monoclinic strontium monoaluminate (SrAl2O4) (space group C2) by DFT-r2SCAN -> textbook estimate of the carrier saturation velocity v_sat 0.90 10⁵ m/s
tetradymite-type Bi2Te2Se by DFT-HSE06 -> calculated energy gap 0.71 eV [observed: band gap 0.3 eV (n-type)]
orthorhombic MgLi3GeP3 (space group C222_1) by DFT-r2SCAN -> density ρ 2.42 g/cm³, energy above the lowest-energy combination of other phases 89 meV atom⁻¹, cohesion energy 3.12 eV/atom
trigonal AlGe2Si2As (space group P3m1) by DFT-HSE06 -> calculated E_g^dir 1.71 eV
TlIn3S3 (space group Pnnm) by DFT-HSE06 -> calculated E_g^dir 1.44 eV
BaSiO3 (space group P212121) by r²SCAN0 -> calculated energy gap 7.52 eV
kyanite (Al2SiO5), (001) surface by DFT-r2SCAN -> surface energy per unit area 1.22 J/m2
orthorhombic In2ZnGeN4 (space group Pmn2_1), temperature: 300, grain: 20 by Boltzmann equation in PET-MAD, on a structure that the potential relaxed and DFT didn't -> relative weight of the Wigner coherence term in κ_lat at room temperature (BTE with an ML interatomic potential) 0.37 %, fractional four-phonon scattering rate Γ_4/Γ_tot of heat-carrying phonons at room temperature from the Boltzmann transport equation (BTE) using an ML interatomic potential 3.9 %, Λ_50 at room temperature (phonon BTE, MLIP) 263.6 nm, a-axis lattice thermal conductivity at room temperature (BTE, machine-learned potential) 32.61 W/mK, lattice contribution to the thermal conductivity along b at room temperature (Boltzmann transport, ML interatomic potential) 34.91 W/mK, phonon thermal conductivity along the c axis at room temperature from the BTE with an ML potential 36.22 W/mK
orthorhombic germanium(II) selenide, temperature: 600, bands: hse06, carriers: electrons, doping: 19 by AMSET without the carriers' screening of phonons (r²SCAN's bands fitted to HSE06's, with spin-orbit coupling) -> 1/τ_POP (electrons, pure crystal, 600 K) 85.1 per ps, thermoelectric power from AMSET for 10¹⁹ electrons/cm³ at 600 K -409 μV/K
tetragonal YTlSe4 (space group I4/mcm), start: r²SCAN, carriers: electrons by G0W0@r²SCAN, with spin-orbit coupling where it matters, at 300 K -> G0W0 electron density-of-states effective mass 1.61 mₑ
orthorhombic PtNiCoSi6 (space group Imm2) by DFT-r2SCAN -> atomic volume 13.7 A^3/atom
β-beryllium diiodide by HSE06+D3 -> atomic volume 31.0 A^3/atom [observed: volume 33.01 Å³/atom (diffraction)]